Calculated properties

formula  symmetry  system  theory  remark  result  measured
intermetallic W2Co5Ir5  Pmmm  superlattice, 1/1 stacking  r2SCAN  -  net moment 0.44 μB/atom  -
ordered Mg0.5Zn0.25Cd0.25S0.25Se0.75  Cm  superlattice, 2/2 stacking  PBEsol  -  mean electron mass 0.14 m_e  -
ordered Ba0.5Sr0.5Sb2  Pm  superlattice, 1/1 stacking  PET-OMat-S (machine-learned potential)  -  shear modulus (Hill average) 17.10 GPa; Young's modulus (Hill average) 42.91 GPa; highest zone-centre vibration of the computed cell 138.8 cm⁻¹; Poisson's ratio (Hill average) 0.255; longitudinal speed of sound in a polycrystal 3.022 km/s; transverse speed of sound in a polycrystal 1.734 km/s  -
intermetallic Nb6GaPt  Pm-3  -  MS2  -  calculated band gap 0.00 eV  -
ordered Ba0.5Ca0.5S0.5Te0.5  P21/m  -  PBEsol  -  hole mass (harmonic mean over directions) 0.423 m_e  -
ZnWN2 (zinc tungsten nitride)  P63mc  -  PBEsol  -  volume 10.5 Å³/atom  -
STeU  P4/nmm  -  r²SCAN-L  -  calculated band gap 0.00 eV  -
CsAuS2 (cesium gold sulfide)  P4/mbm  -  r2SCAN  -  energy of formation -0.72 eV/atom  -
scandium monoantimonide  P63/mmc  -  mBEEF  doubtful: it includes the strain energy of another functional's geometry  energy of formation -1.02 eV/atom  ScSb (Fm-3m): formation enthalpy = -224 kJ/mol, or -1.161 eV/atom (298 K, direct synthesis calorimetry)
Cs3Rb3TeSe5  P31m  1 + 1 superlattice  r2SCAN  -  calculated band gap 1.11 eV  -
Sc3InSe6 (scandium indium selenide)  R3  -  HSE06  -  energy of formation -1.57 eV/atom  -
HfFeIr2Co2AlGa  Pm  2 + 2 superlattice  MACE-MPA-0 (machine-learned potential)  -  bulk modulus 210 GPa  -
AsCs2Cu3KP  R3m  -  SCAN  -  calculated band gap 1.58 eV  -
ordered SrSbO2Br0.5Cl0.5  P-1  superlattice, 2/2 stacking  PBEsol  -  volume 21.4 Å³/atom  -
Cr4Mn6AlIn  P4/mmm  1 + 1 superlattice  r2SCAN  -  density of states within about 0.4 eV of the Fermi level 0.725 states/eV per atom  -
ordered SrSi0.5Ge0.5O3  Pmma  superlattice, 2/2 stacking  SCAN  -  mean electron mass 0.27 m_e  -
B1 lead(II) selenide  -  -  HSE06  -  calculated band gap 0.81 eV  band gap = 0.28 eV (300 K)
intermetallic La2Ir2Zn  Immm  -  r2SCAN  -  energy of formation -0.75 eV/atom  -
Tm2PdPtSb2  P-4m2  1 + 1 superlattice  PBEsol  -  density 10.59 g/cm³; mean distance to the nearest neighbour 2.820 Å; lattice constant a 4.607 Å; lattice constant c 6.519 Å; mean distance from Pt to its 8 nearest neighbours 2.822 Å; mean distance from Pd to its 8 nearest neighbours 2.822 Å  -
ordered Ga2Se2Te0.5S0.5  Imm2  superlattice, 1/1 stacking  r2SCAN  -  hole mass (harmonic mean over directions) 0.499 m_e; median energy of the optical transitions 5.597 eV  -
CsAuSe (cesium gold selenide)  Cmcm  -  PBEsol  -  calculated band gap 1.62 eV  -
PbSeSnTe  Pm  superlattice, 1/1 stacking  TASK  -  calculated band gap 0.98 eV  -
intermetallic Sc4Ru2LiCu  P4/mmm  superlattice, 1/1 stacking  r²SCAN+SOC  doubtful: it includes the strain energy of another functional's geometry  energy of formation -0.42 eV/atom  -
GeScBiS2Te2  Imm2  3 + 3 superlattice  PET-MAD-S 1.6 (machine-learned potential)  -  energy of formation -0.66 eV/atom  -
SnHgSe2 (tin mercury selenide)  -  sheet  EV93  doubtful  electron affinity 3.83 eV  -
ferroelectric LiTaO3  R3c  -  SCAN  -  hole mass (harmonic mean over directions) 1.810 m_e  -
ordered Cs0.5Rb0.5CuS0.5Se0.5  Cm  superlattice, 2/2 stacking  HSE06  -  mean electron mass 0.44 m_e  -
KBaSb  P63/mmc  -  vdW-DF-C09  -  hole mass (harmonic mean over directions) 0.153 m_e; shear modulus (Hill average) 15.73 GPa; Young's modulus (Hill average) 39.56 GPa; elastic constant C11 49.52 GPa; elastic constant C12 26.74 GPa; elastic constant C13 9.24 GPa  -
intermetallic Ti2Sn  P63/mmc  -  r2SCAN  -  density of states within about 0.4 eV of the Fermi level 0.782 states/eV per atom  -
ordered Cs0.5Rb1.5PtSb2  Amm2  -  PBEsol  -  volume 35.4 Å³/atom  -
CuPt-ordered InGaAs2  R3m  -  TM  -  calculated band gap 0.00 eV  Ga0.5In0.5As (alloy, F-43m): band gap = 0.72 eV (polycrystal, 300 K, direct, n = 5e16 to 2.5e18 cm-3, photoconductivity)
AsHSr  R3m  -  PBEsol+D3(BJ)  -  mean electron mass 0.32 m_e  -